Task: estimate the DFT-PBEsol result for ordered CaS0.8Se0.2 (space group C2/m).
Answer: lowest zone-center optical phonon frequency (negative if imaginary) 103.2 cm-1

Task: estimate the DFT-PBEsol result for Pt7Ni5 (space group Pmm2) (+2% isotropic strain within the (010) plane).
Answer: net magnetization 0.5 μ_B/atom

Q: What does r²SCAN+rVV10 give for ordered Hg0.25Zn0.75S0.5Se0.5 (space group Pmm2) (remark: doubtful: it includes the strain energy of another functional's geometry)?
A: The E_f is -0.7 eV atom⁻¹.

Task: estimate the DFT-PBEsol result for MnFe4Pt3 (space group Pm) (-1% isotropic strain within the (001) plane).
Answer: a 2.627 Å, cell parameter along the b axis 8.387 Å, c-axis lattice parameter 4.523 Å, density ρ 14.39 g/cm3, average nearest-neighbor distance 2.492 Å and smallest first-neighbour distance of manganese 2.422 Å

Q: What does MACE-MPA-0 (machine-learned potential) give for Re4Fe7RhSi4 (space group P-43m)?
A: The E_f is 0.0 eV atom⁻¹.

Q: What does DFT (r2SCAN) give for ordered Al0.5In0.5S (space group R3m)?
A: The E_f is -0.9 eV atom⁻¹.

Q: What does DFT-PBEsol give for KNiO6I (space group P312)?
A: The calculated lowest direct band-gap energy E_dir is 1.246 eV.

Q: What does DFT (r2SCAN) give for Ga2CrTeO8 (space group Cmmm)?
A: The density ρ is 6.047 g/cm3, the average nearest-neighbor distance is 1.910 Å, the a is 6.284 Å, the cell parameter along the b axis is 6.524 Å, the c-axis lattice parameter is 5.989 Å and the average distance from the Ga site to its 6 nearest neighbors is 1.977 Å.

Task: estimate the optPBE-vdW result for Pb2FeH6 (space group Fm-3m).
Answer: strong optical absorption onset E_onset at 10 μm⁻¹ 2.358 eV, reflectivity at 589 nm 32.70 %, refractive index at 589 nm 3.650, absorption index k at 589 nm 0.273, refractive index at 193 nm 1.143 and absorption index k at 193 nm 2.612

Q: What does DFT (r2SCAN) give for ordered Cd0.2Hg0.4Zn0.4Se (space group R3m)?
A: The density ρ is 6.492 g/cm3, the average nearest-neighbor distance is 2.551 Å, the a is 4.198 Å, the c-axis lattice parameter is 52.25 Å and the average distance from the Se site to its 4 nearest neighbors is 2.588 Å.

Q: What does DFT (LDA) give for CoSnO3 (space group R-3)?
A: The net magnetization is 0.6 μ_B/atom.

Task: estimate the optPBE-vdW result for LuAlH6 (space group R-3m) (at 8 GPa) (remark: doubtful).
Answer: hole effective mass m_h* harmonically averaged over directions 0.449 m_e

Q: What does MGGAC give for Ba3As2Sb (space group P-62m)?
A: The calculated band gap E_g is 0.9 eV.

Q: What does DFT-PBEsol give for ordered Ge1.5Si0.5C (space group Cm) (at p = 7.5 GPa)?
A: The V/N is 14 A^3/atom.

Q: What does DFT (r2SCAN) give for rock-salt SnSb (space group Fm-3m)?
A: The transverse acoustic velocity v_T in polycrystalline form is 2.097 km/s and the Θ_D (elastic) is 226.5 K.
Experimentally, SnSb (rhombohedral, incommensurately modulated superlattice, R-3m) has a Debye temperature of 208 K (calorimetric, specific heat).

Task: estimate the r²SCAN+D3(BJ) result for C7H8N4Te (space group P21).
Answer: hole effective mass m_h* harmonically averaged over directions 4.683 m_e

Q: What does hybrid DFT (HSE06) give for CdHgZn2S4 (space group I-42m)?
A: The a is 5.631 Å, the c-axis lattice parameter is 11.46 Å, the density ρ is 5.229 g/cm3, the average nearest-neighbor distance is 2.412 Å, the smallest first-neighbour distance of sulfur is 2.369 Å and the first-shell S bond distance (max.) is 2.550 Å.

Task: estimate the SevenNet-0 (machine-learned potential) result for ordered PbSe0.25S0.75 (space group Cmmm).
Answer: V/N 28 A^3/atom

Task: estimate the PET-OMat-S (machine-learned potential) result for Cu2SnS2Te (space group Imm2).
Answer: K_0 57 GPa

Q: What does rev-vdW-DF2 give for ScSeF (space group C2/m) (with the lattice vectors of InSeF)?
A: The K_0 is 17 GPa.

Q: What does DFT-PBEsol give for hexagonal trilithium antimonide (+3.6% biaxial strain in (0001), no Poisson relaxation)?
A: The calculated lowest direct band-gap energy E_dir is 1.718 eV.
Experimentally, Li3Sb (Fm-3m) has a smallest direct gap of 3.1 eV (film, optical).

Q: What does DFT-PBEsol give for Sr2SnH8 (space group C2/m) (-1% isotropic strain within the (001) plane)?
A: The calculated band gap E_g is 2.1 eV.

Q: What does DFT (r2SCAN) give for TiTa3Si2C6 (space group P3m1)?
A: The density ρ is 7.809 g/cm3, the average nearest-neighbor distance is 1.981 Å, the a is 3.278 Å, the c-axis lattice parameter is 16.43 Å and the average distance from the Ta site to its 4 nearest neighbors is 2.067 Å.

Task: estimate the DFT-PBEsol result for Zr2FeCo (space group P4/mmm).
Answer: V/N 15 A^3/atom